First-principles data

With revTPSS, we obtain for NbTaN2 (P-6m2, No. 187) ((10-10) biaxial strain, ε = +3.6%) a DOS within ~0.2 eV of E_F of 0.166 states/eV per atom and a mean Fermi speed of 4.250 10⁵ m/s. With r2SCAN meta-GGA, we obtain for Ga3Ti2Hf3 (P6_3/mcm, No. 193) ((0001) biaxial strain, ε = -1.2%) (remark: doubtful: the average over energy may be far from the value at the Fermi level itself, and can even change the other way) a DOS within ~0.4 eV of E_F of 0.748 states/eV per atom. Calculations on Sc2CH2 (I-4m2) with WC yield a computed minimum direct band gap of 1.547 eV. Calculations on Co9NbTa2 (P4/mmm, No. 123) (-1.5% uniaxial strain parallel to [110]) with SevenNet-0 (machine-learned potential) yield a strain-induced change in total energy of 1.666 meV atom⁻¹ and a uniaxial stress (+ tensile, − compressive) of -3.028 GPa. With GW (G0W0@PBE), we obtain for thallium indium diselenide (I4/mcm, No. 140) a computed band gap of 0.94 eV. When it is measured, the band gap is 1.1 eV. Calculations on SiGe (P21/m) with GFN1-xTB (tight binding) yield a minimum optical phonon frequency ω_min at the Γ point (imaginary modes negative) of 68.05 cm^-1. With WC, we obtain for B2 ZnTi ((001) biaxial strain, ε = +0.8%) a minimum optical phonon frequency ω_min at the Γ point (imaginary modes negative) of 228.8 cm^-1. With DFT (PBEsol), we obtain for YAgCs2F6 (Fm-3m, No. 225) (cell parameters taken from Cs2NaYF6) (remark: doubtful) a m_h* (harmonic average over directions) of 2.007 m_e. Calculations on SnMn3 (P6_3/mmc, No. 194) ((0001) biaxial strain, ε = +1%) with MACE-MPA-0 (machine-learned potential) yield a cell volume per atom of 14.2 Å³ per atom. Calculations on erbium disilicide (P6/mmm, No. 191) ((0001) biaxial strain, ε = -2%) with DFT (PBEsol) yield a strain component in the direction normal to (0001) of 2.369 %. Calculations on NbTaLi2O6 (R3, No. 146) with HSE06@PBE yield a computed minimum direct band gap of 5.471 eV. With GFN1-xTB (tight binding), we obtain for SnSi4Ge5 (R3m, No. 160) ((0001) biaxial strain, ε = +2%) a strain-induced change in total energy of 7.826 meV atom⁻¹ and an avg. in-plane stress (+ = tension) of 2.556 GPa. With DFT (PBE), we obtain for HfBaCs2S4 (P-3m1, No. 164) a cell volume per atom of 31.1 Å³ per atom. Calculations on chalcopyrite ZGP with DFT (PBEsol) (remark: without LO-TO splitting) yield a highest phonon wavenumber at q = 0 (without LO–TO splitting) of 386 cm^-1. As measured, it has a highest zone-centre phonon of 399 cm⁻¹ (optical phonon spectroscopy). Calculations on WTiAg2O6 (R3, No. 146) with PET-OMAD-S (machine-learned potential) yield a single-crystal elastic constant C44 of 22.02 GPa, a ν (Hill average) of 0.400, a longitudinal wave speed c_L in a polycrystal of 4.864 km/s, a polycrystalline shear wave velocity of 1.987 km/s and a Debye temperature (elastic) of 297.4 K. With DFT (PBE), we obtain for Ta2S5 (C2/m, No. 12) a cell volume per atom of 31.1 Å³ per atom. Calculations on thallium(I) carbonate (C2/m, No. 12) (+4.5% biaxial strain in (010), no Poisson relaxation) with DFT (PBEsol) yield a strain-induced change in total energy of 9.500 meV atom⁻¹ and an avg. in-plane stress (+ = tension) of 1.990 GPa. With r2SCAN meta-GGA, we obtain for ReSTe (Pm) a DOS within ~0.4 eV of E_F of 0.297 states/eV per atom. With PBE+D3(BJ), we obtain for CdSn5O6 (Pmm2, No. 25) a cell volume per atom of 17.1 Å³ per atom. With DFT (PBEsol), we obtain for a 2D sheet of TiHfS2Se2 (biaxial in-plane strain ε = +0.8%) an electron affinity (EA) of 5.52 eV. With rSCAN, we obtain for a 2D sheet of GeSc2SeTe3 (remark: doubtful) a WF of 5.11 eV. Calculations on NiCsBF6 (Imma, No. 74) with PBE+U yield a highest spin moment of any atom of 1.840 Bohr magnetons. With DFT (PBE), we obtain for a 2D sheet of In2SeS (remark: doubtful) an ionisation energy of 6.39 eV. With DFT (PBE), we obtain for Pd6Ge2Si (P-6, No. 174) a DOS within ~0.4 eV of E_F of 0.238 states/eV per atom and a total energy with respect to the P-62m configuration with 50% unlike-atom pairs of 24.36 meV atom⁻¹. Calculations on Bi2PdS6 (C2/m, No. 12) with SevenNet-l3i5 (machine-learned potential) (remark: doubtful: it includes the strain energy of another functional's geometry) yield an enthalpy of formation of -0.18 eV per atom. With r2SCAN meta-GGA, we obtain for CuAu-ordered GaInSb2 (P-4m2, No. 115) (remark: doubtful: so small a gap may close between the k-points) a computed band gap of 0.08 eV. When Ga0.5In0.5Sb (alloy, F-43m) is measured, the band gap is 0.34 eV. Calculations on Al3InN4 (P3m1, No. 156) (-1.5% biaxial strain in (0001), no Poisson relaxation) with DFT (PBEsol) yield a nearest-neighbor distance averaged over all atoms of 1.900 Å, a shortest In nearest-neighbour distance of 2.054 Å and a distance from In to its farthest first-shell neighbor of 2.165 Å. With DFT (PBEsol), we obtain for SnSi3 (R3m, No. 160) (cell parameters taken from GeSi3) a nearest-neighbor distance averaged over all atoms of 2.320 Å and an average Sn-site bond length (4 nearest neighbors) of 2.450 Å. With DFT (PBE), we obtain for Ga4PtRhLi2 (R-3m, No. 166) a computed band gap of 0.00 eV. Calculations on AlGaLi2O4 (Pc, No. 7) (+3% biaxial strain in (001), no Poisson relaxation) with MACE-MPA-0+D3(BJ) (machine-learned potential) yield a strain-induced change in total energy of 12.17 meV atom⁻¹ and an avg. in-plane stress (+ = tension) of 5.755 GPa. With r2SCAN meta-GGA, we obtain for Ta4AlTe8 (F-43m) (remark: doubtful) a DOS within ~0.4 eV of E_F of 0.430 states/eV per atom. Calculations on V2PbBaO6 (P-6m2, No. 187) (cell parameters taken from BaCaV2O6) with DFT (PBE) yield a nearest-neighbor distance averaged over all atoms of 2.114 Å and an average Pb-site bond length (12 nearest neighbors) of 2.872 Å.